Calculated properties

When unstrained AlP (zincblende, F-43m) is measured, the zone-centre TO phonon is 54.5 meV. Within GGA-PBEsol, zincblende aluminum phosphide (F-43m) (-4.5% uniaxial strain along [110]) (remark: without LO-TO splitting) is found to have a highest Γ-point phonon frequency of 453 cm-1.
ordered ZrBr1.5Cl2.5 (P1) (-1% biaxial strain in the (001) plane) was studied in PET-MAD-S 1.6+D3(BJ) (machine-learned potential), where its energy relative to the unstrained structure equals 0.581 meV per atom and its half-trace of the in-plane stress tensor (compression negative) equals -0.317 GPa.
ordered Hf0.75Ti0.25B (Cmmm) was studied in r²SCAN, where its average DOS within approximately ±0.2 eV of the Fermi level equals 0.499 states/eV per atom.
CoMnP (P-62m) was studied in SevenNet-l3i5 (machine-learned potential), where its E_form equals -0.63 eV atom⁻¹.
Measurements on Zr3N4 (Pnma) find a Young's modulus of 171.5 GPa (film, mean of five paired hardness and modulus readings). Within PET-MAD-S 1.6+D3(BJ) (machine-learned potential), Zr3N4 (Fd-3m) is found to have a Hill-averaged shear modulus G_H of 96.98 GPa, a VRH-averaged elastic modulus E of 253.7 GPa, an elastic stiffness constant C11 of 319.5 GPa, an elastic stiffness constant C12 of 171.1 GPa, an elastic stiffness constant C44 of 116.0 GPa and a ν_VRH of 0.308.
AsClCrMn (P3m1) (at 4 GPa) was studied in GGA-PBEsol, where its length of lattice vector a equals 3.511 angstrom, its c-axis length equals 5.988 angstrom, its theoretical density equals 5.644 g/cc, its mean nearest-neighbour (NN) spacing equals 2.473 angstrom and its average distance from the Cr site to its 7 nearest neighbors equals 2.534 angstrom.
Within Stillinger-Weber (force field), Cd3Hg3S4Se2 (P3m1) is found to have a Hill-averaged shear modulus G_H of 29.21 GPa, a VRH-averaged elastic modulus E of 75.45 GPa, an elastic stiffness constant C11 of 101.7 GPa, an elastic stiffness constant C12 of 41.48 GPa, an elastic stiffness constant C13 of 37.65 GPa and an elastic stiffness constant C33 of 106.2 GPa.
GaBAs2 (R3m) was studied in PET-MAD-S 1.6 (machine-learned potential), where its cell volume per atom equals 18.0 Å3/atom.
Within GGA-PBEsol, ordered Mg0.25Cd0.25Zn0.5O (Amm2) (+1.6% uniaxial strain along [010], other dimensions held) is found to have a lowest ω_opt(Γ) (< 0 if imaginary) of 50.62 cm-1.
SbP4TaO10 (Pc) (-1% biaxial strain in the (010) plane) was studied in HSE06+D3(BJ), where its computed energy gap equals 2.62 eV.
Within HSE, 1T-SSeSn is found to have a computed minimum direct energy gap of 1.868 eV.
Co4CrTi (F-43m) (-2.25% biaxial strain in the (001) plane) was studied in GGA-PBEsol, where its average DOS within approximately ±0.2 eV of the Fermi level equals 1.507 states/eV per atom, its electron spin polarization in an energy window around E_F equals -11.52 % and its maximum site-projected spin moment equals 2.487 Bohr magnetons.
N2VW (P3m1) was studied in GGA-PBE (remark: doubtful: it includes the strain energy of another functional's geometry), where its E_form equals -0.68 eV atom⁻¹.
Cu4In3Sn (Pmm2) (-1.2% uniaxial strain along [001]) was studied in MACE-MPA-0 (machine-learned potential), where its cell volume per atom equals 18.3 Å3/atom.
Within GW (G₀W₀@PBE), Li5NbO5 (C2/m) is found to have a computed energy gap of 5.09 eV.
Co4NbTi (F-43m) was studied in GGA-PBEsol, where its length of lattice vector a equals 6.595 angstrom, its theoretical density equals 8.718 g/cc and its mean nearest-neighbour (NN) spacing equals 2.458 angstrom.